First-principles data

K2Ni2O3 (I4/mmm) was studied in DFT-r2SCAN, where its calculated VBM–CBM gap equals 1.62 eV.

MoOTe (P4/nmm) was studied in r²SCAN+rVV10, where its calculated VBM–CBM gap equals 0.00 eV.

Ac4P2H2TeS (R3m, #160) was studied in optB86b-vdW, where its calculated VBM–CBM gap equals 1.21 eV.

Li4PdPt2O8 (C2/m, #12) was studied in G0W0 with spin-orbit coupling, where its calculated VBM–CBM gap equals 2.12 eV.

PuF4 (Ccc2) was studied in DFT-r2SCAN, where its calculated VBM–CBM gap equals 1.65 eV.

KNa2P (P63/mmc) was studied in DFT-HSE06, where its calculated VBM–CBM gap equals 0.76 eV.

cubic Na3PSe4 (I-43m) (start: r²SCAN) was studied in GW (G0W0@r²SCAN), where its calculated VBM–CBM gap equals 2.97 eV.

Within DFT-r2SCAN, Rb3CuO3 (Cmcm, #63) is found to have a calculated VBM–CBM gap of 0.86 eV.

Bi3SbO7 (P-1) was studied in DFT-r2SCAN, where its calculated VBM–CBM gap equals 2.84 eV. In experiments on it, the band gap is 2.71 eV (powder, UV-vis diffuse reflectance).

Within HSEsol, cadmium aluminum selenide (Pc, #7) is found to have a calculated VBM–CBM gap of 3.04 eV. Measurements on CdAl2Se4 (I-4) find a band gap of 3.08 eV (13 K, optical energy gap).

Within DFT-r2SCAN, Nb3Si (I-42m, #121) is found to have a calculated VBM–CBM gap of 0.00 eV. When Nb3Si (Pm-3n) is measured, the band gap is 0 eV (a metal, no gap).

ScTi3S6 (R-3, #148) was studied in DFT-r2SCAN, where its calculated VBM–CBM gap equals 0.00 eV.

Within DFT-HSE06, CaAuF5 (P-1) is found to have a calculated VBM–CBM gap of 4.63 eV.

Within DFT-r2SCAN, NaCaCd4 (F-43m, #216) is found to have a calculated VBM–CBM gap of 0.00 eV.

Within DFT-HSE06, α-cadmium(II) sulfate (Pmn2_1, #31) is found to have a calculated VBM–CBM gap of 5.24 eV.

TaOsBe2 (Fm-3m) was studied in DFT-PBE, where its calculated VBM–CBM gap equals 0.00 eV.

disodium peroxide (P6_3/mmc, #194) was studied in DFT-HSE06, where its calculated VBM–CBM gap equals 3.89 eV.

LaCrSe3 (Pnma, #62) was studied in DFT-HSE06, where its calculated VBM–CBM gap equals 0.42 eV.

Within r²SCAN+rVV10, Co2FeSe4 (C2/m, #12) is found to have a calculated VBM–CBM gap of 0.00 eV.

Within DFT-HSE06, NaFe4S4 (Cmmm, #65) is found to have a calculated VBM–CBM gap of 0.83 eV.

HoLuO3 (R32) was studied in DFT-HSE06 (remark: 4f levels left out), where its calculated VBM–CBM gap equals 5.83 eV.

ordered KBr0.5Cl0.5 (R-3m, #166) was studied in HSEsol, where its calculated VBM–CBM gap equals 5.71 eV.

trivanadium tetrasulfide (P6_3/m, #176) (without spin polarization) was studied in DFT-r2SCAN, where its calculated VBM–CBM gap equals 0.00 eV.

Within r²SCAN+U+rVV10, Tl2NiMnCl6 (P4/mmm, #123) is found to have a calculated VBM–CBM gap of 2.69 eV.